Calculated properties

Crystal	Symmetry	Case	Functional	Remark	Result	observed
rutile GeO2	-	biaxial ε∥ = +1.5%, (001) plane	PET-OMat-S+D3(BJ) (machine-learned potential)	-	energy relative to the unstrained cell 4.344 meV/atom; mean in-plane stress, positive in tension 4.628 GPa	-
KO	P6_3/mmc, hexagonal	-	LDA	-	volume 16 Å³/atom	KO (Cmce): volume 19.10 Å³/atom (diffraction)
4H-Ag	P6_3/mmc, hexagonal	at a pressure of 5 GPa	MACE-MPA-0 (machine-learned potential)	-	volume 17 Å³/atom	Ag (P63/mmc) at ambient pressure: volume 18.04 Å³/atom (diffraction)
Nowotny–Juza LiMgAs	-	-	PET-OMat-S (machine-learned potential)	-	mean lattice thermal conductivity at 300 K 8.694 W/(m K); mean lattice thermal conductivity at 300 K with a single isotope of each element 8.851 W/(m K)	-
InGaN2	P-4m2	+2% biaxial strain in the (110) plane, other dimensions held	HSE06@PBE	-	calculated smallest direct gap 1.067 eV	In0.5Ga0.5N (alloy, wurtzite, P63mc): band gap 1.75 eV (film, 295 K, optical absorption)
w-BN	P6_3mc, hexagonal	at a pressure of 2.5 GPa	PBEsol	-	mean electron effective mass 0.41 m_e	-
SiC	P-6m2	-1.5% biaxial strain in the (0001) plane, other dimensions held	LDA	without LO-TO splitting	highest zone-center phonon frequency 1081 cm-1	unstrained SiC (3-layer polytype, F-43m): highest zone-centre phonon 795 cm⁻¹ (Raman)
KMgH3	Pm-3m, cubic	-	PBEsol	-	bulk modulus 37 GPa	-
Be5Co	F-43m, cubic	-	r2SCAN	doubtful: it includes the strain energy of another functional's geometry	formation energy -0.2 eV/atom	-
Ru2GeTi	P4/mmm	-	PBEsol	-	elastic constant C33 420.6 GPa; elastic constant C44 68.34 GPa; Drude plasma energy (mean over directions) 3.478 eV; Drude plasma energy (in the basal plane) 3.979 eV; Drude plasma energy (along c) 2.153 eV; resistivity times mean free path, ρλ (mean over directions) 22.20 10⁻¹⁶ Ω m²	-
CdMgS2	R3m	-	PBEsol	without LO-TO splitting	highest zone-center phonon frequency 337 cm-1	-
Cs2TiCl6	Fm-3m	-0.8% biaxial strain in the (001) plane	PBEsol	-	lowest optical phonon at the zone centre (negative if imaginary) 49.29 cm⁻¹	-
Al3GaN4	P-4m2, tetragonal	-	LDA	-	calculated smallest direct gap 3.354 eV	Al0.75Ga0.25N (alloy, wurtzite, P63mc): band gap 5.25 eV (film, 300 K, deep-UV photoluminescence)
NaInO2	P6_3/mmc, hexagonal	-	PBE	doubtful	hole mass (harmonic mean over directions) 1.902 m_e	-
WMoIrPt	Pmm2, orthorhombic	-	PBEsol	-	phonon-limited resistivity at 300 K 12 μΩ cm	-
Ti2MoRu	P4/mmm	-	PET-MAD-S 1.6 (machine-learned potential)	without LO-TO splitting	highest zone-center phonon frequency 323 cm-1	-